DFT results

compound & symmetry & system & experiment & theory & result \\
\hline
MoGeSi & I4mm, no. 107 & - & - & SevenNet-0 (machine-learned potential) & softest optical mode frequency at q = 0 (negative if unstable) 120.5 cm⁻¹ \\
CdNiTe$_{2}$ & R$\bar{3}$m, no. 166 & - & - & PBEsol & V/N 22.2 Å3/atom \\
ScAlO$_{3}$ & C2/m, no. 12 & (001)-plane biaxial strain: -1.6% & - & PBE & calculated electronic band gap 4.16 eV \\
hcp Ir & P63/mmc & +1.5% biaxial strain in the (11-20) plane & unstrained Ir (Fm-3m): volume 14.15 Å³/atom (diffraction) & PBE & V/N 14.8 Å3/atom \\